According to GGA-PBE, indium gallium oxide (InGa₃O₆) (Cm, monoclinic) ((100)-plane biaxial strain: +3.6%, cell clamped out of plane) has an electron effective mass of 0.15 m_e. According to MACE-MPA-0 (machine-learned potential), tantalum nickel silicide (TaNiSi₂) (I4/mmm, tetragonal) has a volume of 13.5 Å³/atom. At the GLLB-SC level, tin lead oxide (SnPbO₃) (Amm2, orthorhombic) ((001)-plane biaxial strain: -3.6%, cell clamped out of plane) shows a hole mass (harmonic mean over directions) of 0.698 m_e. At the rev-vdW-DF2 level, Sc2Ge2Te5 (P-3m1) (-0.5% uniaxial strain along [1-100]) shows a volume of 28.5 Å³/atom. According to WC, CoCuSi2 (Pmc21) has a density of states within about 0.2 eV of the Fermi level of 0.302 states/eV per atom. At the GGA-PBEsol level, fct PtCo shows a magnetic moment of 1.14 μB/atom. In experiments on it, the net moment is 1.2 μB/atom. At the r2SCAN+rVV10 level, magnesium iron oxide (MgFeO₂) (C2/m, monoclinic) (remark: not the ground state) shows a calculated band gap of 0.00 eV. At the PET-OMAD-S (machine-learned potential) level, yttrium aluminum nitride (YAlN₂) (Ima2, orthorhombic) shows a formation energy of -1.29 eV/atom. At the MACE-MPA-0 (machine-learned potential) level, HfTi3O8 (C222) shows a volume of 12.4 Å³/atom. At the GGA-PBEsol level, Ba4Mg2In2Si3Ge (Fmm2) (-1% uniaxial strain along [001]) shows a lattice constant a of 9.169 Å, a lattice constant b of 9.897 Å, a lattice constant c of 15.67 Å, a density of 4.599 g/cm³, a mean distance to the nearest neighbour of 2.933 Å and a shortest distance from Ba to its first shell of neighbours of 3.580 Å. At the LDA level, Li₂KPS₄ (I4̄2m, tetragonal) shows a bulk modulus of 36 GPa. At the GGA-PBEsol level, Zn₃STe₂ (C222, orthorhombic) (+2.4% equibiaxial strain in (001)) shows a lattice constant a of 5.973 Å, a lattice constant b of 17.85 Å, a lattice constant c of 5.655 Å, a density of 5.324 g/cm³, a mean distance to the nearest neighbour of 2.466 Å and a shortest distance from Zn to its first shell of neighbours of 2.388 Å. According to GGA-PBEsol, strontium aluminum silicide (SrAl₂Si₂) (P3̄m1, trigonal) (under 3 GPa) has a density of states within about 0.2 eV of the Fermi level of 0.154 states/eV per atom. According to PBE+D3, indium sulfide (InS) (Fm3̄m, cubic) has a bulk modulus of 61 GPa. At the PBE+SOC level, intermetallic Co₂GaAl (P4/mmm, tetragonal) (+1% equibiaxial strain in (110)) shows a density of states within about 0.2 eV of the Fermi level of 0.549 states/eV per atom and a mean Fermi velocity of 2.483 10⁵ m/s. According to GGA-PBEsol, intermetallic CoNi₂Fe (I4̄m2, tetragonal) has a formation energy of -0.02 eV/atom. At the SCAN level, intermetallic Ag₂In (Amm2, orthorhombic) (remark: doubtful: it includes the strain energy of another functional's geometry) shows a formation energy of -0.01 eV/atom. At the r²SCAN level, Mo5Cr2 (Fmmm) (remark: doubtful: it includes the strain energy of another functional's geometry) shows a formation energy of 0.17 eV/atom. At the GGA-PBE level, Cs2PdI6 (Fm-3m) (remark: without LO-TO splitting) shows a highest zone-center phonon of 193 cm-1. At the MACE-MPA-0 (machine-learned potential) level, NaLaMn2O6 (P4/mmm) (-1.6% uniaxial strain along [110]) (remark: not the ground state) shows a volume of 11.4 Å³/atom. According to AM05, Al₂Cr₂MoNbC₂ (P3m1, trigonal) has a density of states within about 0.2 eV of the Fermi level of 0.592 states/eV per atom. At the PBE+U level, gadolinium iron carbide (Gd₂Fe₁₇C₃) (R3̄m, rhombohedral) shows a magnetic moment of 0.93 μB/atom. According to r²SCAN, In₂ZnP₂I₂ (R3m, rhombohedral) (remark: doubtful: it includes the strain energy of another functional's geometry) has a formation energy of -0.26 eV/atom. According to MACE-MPA-0 (machine-learned potential), Mn₂OTe (P3m1, trigonal) (remark: doubtful: it relaxed to a cell whose proportions differ from the given one's by over 8%) has a shear modulus (Hill average) of 11.54 GPa, a Young's modulus (Hill average) of 32.14 GPa, an elastic constant C11 of 60.41 GPa, an elastic constant C12 of 32.61 GPa, an elastic constant C13 of 41.19 GPa and an elastic constant C33 of 126.5 GPa.